Simulation summary

HLE17 gives CaZn7O12 in Im-3 a theoretical bandgap of 0.00 eV.
HSE06+BSE gives MgNiO2 in Pmmm, orthorhombic an E_b (lowest direct exciton) of 3.356 eV.
DFT-PBEsol gives TiTa4Fe5 in P4/mmm, tetragonal ((001)-plane biaxial strain: -1.2%) a mean atomic volume of 13.4 Å³ per atom.
HISS gives UPtSn in P-62m, hexagonal (under uniaxial strain of +1.5% in the [1-100] direction, other dimensions fixed) a magnetization M of 1.04 μB per atom.
DFT-r2SCAN gives Na2Sb2TeSe3 in P1 an electron band mass of 0.25 m0.
rVV10 predicts that Zn2OCl2 in Fddd, orthorhombic (uniaxial [001] strain of +1.5%) has a theoretical smallest valence-to-conduction band gap at the same k-point of 2.224 eV.
rVV10 gives MnTaSe3 in P21/m (at 2 GPa) a longest Mn bond length in the first coordination shell of 3.016 Å and a volumetric strain of -4.440 %.
G0W0+BSE predicts that LaInWO6 in P312, trigonal (remark: doubtful) has an E_b (lowest direct exciton) of 0.665 eV, a lowest optically allowed excitonic transition energy of 3.722 eV and an index of refraction at 589 nm (excitons included) of 2.257.
EAM (force field) gives 4H hexagonal metallic silver (+3% shear, axes [1-100] and [11-20]) a strain-induced change in total energy of 1.290 meV/atom and a shear stress of 0.808 GPa.
DFT-r2SCAN gives Ag4ScGaB2S8 in C2 (remark: doubtful) an electron band mass of 1.68 m0.
AM05+SOC predicts that CoNiAl in I4mm, tetragonal has a theoretical bandgap of 0.00 eV.
MS-B86bl predicts that Ba2AuN in Cmcm, orthorhombic has a relative energy vs. the R-3m polymorph of 0.65 meV/atom.
DFT-r2SCAN predicts that corundum-type divanadium trioxide in R-3c, rhombohedral ((11-20)-plane biaxial strain: -1%) has an average DOS within approximately ±0.2 eV of the Fermi level of 0.509 states/eV per atom, a DOS spin polarization near E_F of 100 %, a largest single-site spin moment (m_max) of 1.904 μB, a strain-induced change in total energy of 1.024 meV/atom and an average in-plane stress (σ_xx + σ_yy)/2 (tensile > 0) of -1.728 GPa. Experimentally, unstrained V2O3 (R-3c) has an ordered moment of 1.2 μB (for V).
DFT-PBEsol gives Sr12Si3GeO4 in Pm, monoclinic (uniaxial [001] strain of -1.5%) a mean atomic volume of 24.7 Å³ per atom.
DFT-r2SCAN gives PbMn2F6 in P-31m, trigonal an electron band mass of 0.65 m0.
DFT-PBEsol gives MgCo4Zn3 in P4/mmm (remark: doubtful: the cell is unstable against strain in DFT) a B_0 of 146 GPa.
DFT-r2SCAN predicts that Mn4Co8SnPb3 in Pm-3m, cubic (uniaxial [001] strain of +0.8%) has an average DOS within approximately ±0.4 eV of the Fermi level of 0.596 states/eV per atom, a DOS spin polarization near E_F of -10.59 % and a largest single-site spin moment (m_max) of 3.587 μB.
MACE-MPA-0 (machine-learned potential) gives Pd3Sn in Fm-3m, cubic a mean atomic volume of 16.6 Å³ per atom. Measurements on Pd3Sn (Pm-3m) find a volume of 15.61 Å³/atom (diffraction).
r2SCAN+D3(BJ) predicts that ZrPtS4 in P2/m, monoclinic has a mean atomic volume of 20.6 Å³ per atom.
BEEF-vdW predicts that Ba3Zn2Sn4 in C2/m (+2% biaxial strain in the (001) plane) has an average DOS within approximately ±0.2 eV of the Fermi level of 0.278 states/eV per atom.
DFT-r2SCAN predicts that U3O8 (uranous-uranic oxide) in P-62m, hexagonal has a mean atomic volume of 15.1 Å³ per atom. In experiments on U3O8 (C222), the volume is 15.08 Å³/atom (diffraction).
DFT-HSE06 gives KInC2O6 in R-3, rhombohedral a theoretical bandgap of 5.39 eV.
TPSS predicts that LaYNi4Ga2 in P-6m2, hexagonal ((0001)-plane biaxial strain: +2.4%) has an average DOS within approximately ±0.2 eV of the Fermi level of 0.641 states/eV per atom.
optB88-vdW predicts that AuAgF6 in P3, trigonal (remark: doubtful: it includes the strain energy of another functional's geometry) has a total energy with respect to the R-3-ordered phase of 64.00 meV/atom.
HISS predicts that CsIBr in C2/m, monoclinic (C2/m site ordering, fraction of unlike pairs = 50%) has a theoretical bandgap of 3.50 eV.
DFT-PBEsol predicts that Fe6Co in R-3m, rhombohedral has a mean atomic volume of 10.9 Å³ per atom.
DFT-r2SCAN predicts that LaPtAlGe in Cmcm, orthorhombic (uniaxial [010] strain of +2%) has a lattice parameter a of 4.339 Å, a cell length b of 18.34 Å, a c-axis length of 4.251 Å, a D_calc of 8.514 g/cm³, a mean nearest-neighbour (NN) spacing of 2.690 Å and a minimum first-shell distance around Ge of 2.493 Å.
DFT-HSE06 predicts that rhombohedral barium bismuth oxide in R-3, rhombohedral (+2.4% shear, axes [0001] and [11-20]) (remark: doubtful: the cells may differ in a second way, such as a distortion that only some of them made, so their differences needn't come from the stated change) has a mean nearest-neighbour (NN) spacing of 2.248 Å, a minimum first-shell distance around Ba of 2.706 Å and a longest Ba bond length in the first coordination shell of 2.790 Å.
DSH gives α-NbO2 in I41/a (-1% biaxial strain in the (001) plane) a theoretical smallest valence-to-conduction band gap at the same k-point of 1.686 eV.
PET-OMAD-S (machine-learned potential) gives GeGa2S4 in I-4m2 a mean atomic volume of 18.5 Å³ per atom.
PBEsol+DMFT gives Fe4Pt3Ni in Pmmm a max. long-lived d moment (PM state) of 2.660 μB and a maximum short-time (τ = 0) d-shell moment of 2.864 μB.
PET-OMat-S (machine-learned potential) predicts that TaMoW2Co8 in P3m1, trigonal has an E_form of -0.05 eV/atom.